{"compound": "InN", "space_group": "Fm-3m", "system": "on the lattice of PrN", "method": "DFT-PBE", "computed band gap [eV]": 0.00, "expt.": "unstrained InN (phase not stated): band gap = 0.7 eV (approximate, revised value)"}
{"compound": "In2Ga2SSe3", "space_group": "P3m1, No. 156", "system": "+1.5% [1-100] uniaxial strain, lateral dimensions fixed", "method": "DFT (LDA)", "computed smallest direct gap [eV]": 0.185}
{"compound": "LaYNb2O8", "space_group": "C2", "method": "MACE-MPA-0 (machine-learned potential)", "bulk modulus [GPa]": 120}
{"compound": "Ba2CoMoO6", "space_group": "Fm-3m, No. 225", "method": "SevenNet-0 (machine-learned potential)", "volume [Å³ per atom]": 13.8, "expt.": "volume = 13.22 Å³/atom (diffraction)"}